Computed values

crystal & space group & case & theory & result & expt. \\
\hline
monoclinic Lu4S4SeTe & C2/m & - & HSE06 & unit-cell parameter a 6.636 angstrom; b 12.85 angstrom; c-axis length 6.636 angstrom; density 6.293 g/cm³; average nearest-neighbor distance ⟨d_NN⟩ 2.706 angstrom; lattice parameter β (conventional cell) 105.2 ° & - \\
stannite Cu2Se4SnZn & - & -2.4% uniaxial strain parallel to [110] & PBEsol & unit-cell parameter a 5.596 angstrom; c-axis length 11.47 angstrom; density 5.798 g/cm³; average nearest-neighbor distance ⟨d_NN⟩ 2.410 angstrom; shortest bond length from Sn to its first coordination sphere 2.581 angstrom; longest center-to-vertex distance in the Sn coordination polyhedron 2.592 angstrom & unstrained Cu2Se4SnZn (I-42m): a = 5.688, c = 11.401 Å (powder XRD); unstrained Cu2Se4SnZn (stannite, I-42m): density 5.67 g/cm³ (298 K) \\
tetragonal GaNiZn & P42/mmc & - & r2SCAN & unit-cell parameter a 4.135 angstrom; c-axis length 5.170 angstrom; density 7.281 g/cm³; average nearest-neighbor distance ⟨d_NN⟩ 2.438 angstrom & - \\
orthorhombic NiSi3Sr & Fmm2 & - & r2SCAN & unit-cell parameter a 5.890 angstrom; b 5.903 angstrom; c-axis length 9.788 angstrom; density 4.500 g/cm³; average nearest-neighbor distance ⟨d_NN⟩ 2.488 angstrom; mean nearest-neighbour (NN) distance of silicon for a coordination number of 4 2.469 angstrom & - \\
orthorhombic Si2Te & Cmcm & - & r2SCAN+rVV10 & unit-cell parameter a 3.976 angstrom; b 20.38 angstrom; c-axis length 3.832 angstrom; density 3.932 g/cm³; average nearest-neighbor distance ⟨d_NN⟩ 2.418 angstrom; shortest bond length from Te to its first coordination sphere 2.527 angstrom & - \\
tetragonal Br2IIn2Rb & I4/mmm & - & r2SCAN & unit-cell parameter a 4.925 angstrom; c-axis length 20.43 angstrom; density 4.033 g/cm³; average nearest-neighbor distance ⟨d_NN⟩ 3.283 angstrom; mean nearest-neighbour (NN) distance of iodine for a coordination number of 6 3.503 angstrom & - \\
hexagonal Mg3O4Zn & P-6m2 & - & HSE06 & unit-cell parameter a 3.482 angstrom; c-axis length 8.459 angstrom; density 3.783 g/cm³; average nearest-neighbor distance ⟨d_NN⟩ 2.010 angstrom & - \\
zinc-blende CdS & F-43m & - & HSE06 & unit-cell parameter a 5.886 angstrom; density 4.706 g/cm³; average nearest-neighbor distance ⟨d_NN⟩ 2.549 angstrom; mean nearest-neighbour (NN) distance of cadmium for a coordination number of 4 2.549 angstrom & a = 5.832 Å (cubic, 300 K), density 4.82 g/cm³ (cubic) \\